compound, space group, case, functional, remark, result, experiment
orthorhombic trimanganese carbide (Mn3C), Cmcm, at 6 GPa, DFT-PBE, doubtful, lattice parameter a 2.605 Å; lattice constant b 8.261 Å; unit cell dimension c 6.649 Å; calculated density 8.208 g/cm3; mean nearest-neighbour distance 1.974 Å, Mn3C (Pnma) at ambient pressure: density = 7.53 g/cm³ (X-ray)
chalcopyrite zinc tin arsenide, -, -, DFT-PBEsol, -, lattice parameter a 5.845 Å; unit cell dimension c 11.75 Å; calculated density 5.527 g/cm3; mean nearest-neighbour distance 2.495 Å; shortest Sn nearest-neighbor distance 2.624 Å, "a = 5.851, c = 11.703 Å (experimental value quoted from earlier work), density = 5.53 g/cm³ (chalcopyrite, pycnometric)"
orthorhombic Co3Ni2Si10, Immm, biaxially strained by -2% in the (001) plane, DFT-r2SCAN, -, lattice parameter a 3.689 Å; lattice constant b 5.221 Å; unit cell dimension c 19.14 Å; calculated density 5.180 g/cm3; mean nearest-neighbour distance 2.267 Å; shortest Ni–X distance (X in the first shell) 2.274 Å, -
monoclinic AgGaSSe, Pm, biaxially strained by -0.75% in the (010) plane, PBE+D3(BJ), doubtful, lattice parameter a 3.814 Å; maximum first-shell bond length around silver 2.720 Å, -
NbWS2Se2, P3m1, -, PBE+D3(BJ), -, lattice parameter a 3.286 Å; unit cell dimension c 12.31 Å; calculated density 7.197 g/cm3; mean nearest-neighbour distance 2.479 Å; shortest Se–X distance (X in the first shell) 2.546 Å; maximum first-shell bond length around selenium 2.582 Å, -
rhombohedral Ho2Fe4Co13, R3m, -, DFT-PBE, -, lattice parameter a 8.305 Å; unit cell dimension c 12.18 Å, -
hexagonal MoReSe4, P-6m2, at 1.5 GPa, r²SCAN+D3(BJ), -, lattice parameter a 3.308 Å; unit cell dimension c 12.54 Å; calculated density 8.361 g/cm3; mean nearest-neighbour distance 2.514 Å; shortest Mo–X distance (X in the first shell) 2.526 Å; maximum first-shell bond length around molybdenum 2.526 Å, -
Sb2Te, P4/nmm, -, PBE+D3(BJ), -, lattice parameter a 3.716 Å; unit cell dimension c 12.08 Å; calculated density 7.386 g/cm3; mean nearest-neighbour distance 3.067 Å, -
orthorhombic FeNiSi2, Pmn21, -, DFT-PBEsol, -, lattice parameter a 2.929 Å; lattice constant b 5.298 Å; unit cell dimension c 5.972 Å; calculated density 6.117 g/cm3; mean nearest-neighbour distance 2.268 Å; shortest Si–X distance (X in the first shell) 2.257 Å, -
tetragonal TiGeO4, P-4m2, at 8 GPa, DFT-PBE, -, lattice parameter a 3.299 Å; unit cell dimension c 5.315 Å; calculated density 5.296 g/cm3; mean nearest-neighbour distance 1.856 Å; shortest Ge–X distance (X in the first shell) 1.854 Å; maximum first-shell bond length around germanium 1.854 Å, -
HfZrTi2S8, P3m1, +3% biaxial strain in the (0001) plane, PBE+D3(BJ), -, lattice parameter a 3.608 Å; unit cell dimension c 22.17 Å; calculated density 4.131 g/cm3; mean nearest-neighbour distance 2.507 Å; shortest S–X distance (X in the first shell) 2.467 Å; maximum first-shell bond length around sulfur 2.550 Å, -
tetragonal ordered Sn0.5Ge0.5, I-4m2, [110] axis strained uniaxially by +2.4%, DFT-PBE, -, lattice parameter a 5.586 Å; unit cell dimension c 3.085 Å; calculated density 6.605 g/cm3; mean nearest-neighbour distance 2.898 Å; shortest Sn–X distance (X in the first shell) 2.898 Å; maximum first-shell bond length around tin 3.085 Å, -
cubic Fe5Ni3, Im-3m, -, DFT-PBE, -, lattice parameter a 5.719 Å; calculated density 8.083 g/cm3; mean nearest-neighbour distance 2.477 Å, -
rhombohedral Mn2NiCuSb2, R3m, -, DFT-PBEsol, -, lattice parameter a 4.175 Å; unit cell dimension c 20.47 Å; calculated density 7.669 g/cm3; mean nearest-neighbour distance 2.528 Å, -
orthorhombic MnPdF4, Cmmm, treated as non-magnetic, DFT-PBEsol, -, lattice parameter a 7.411 Å; lattice constant b 7.800 Å; unit cell dimension c 2.650 Å; calculated density 5.146 g/cm3; mean nearest-neighbour distance 1.930 Å, -
orthorhombic silicon carbide (SiC), Pmma, at 2 GPa, DFT-r2SCAN, -, lattice parameter a 2.594 Å; lattice constant b 3.413 Å; unit cell dimension c 4.752 Å; calculated density 3.164 g/cm3; mean nearest-neighbour distance 1.756 Å; shortest C–X distance (X in the first shell) 1.566 Å, "SiC (phase not stated) at ambient pressure: density = 3160 kg/m³ (293 K, high purity)"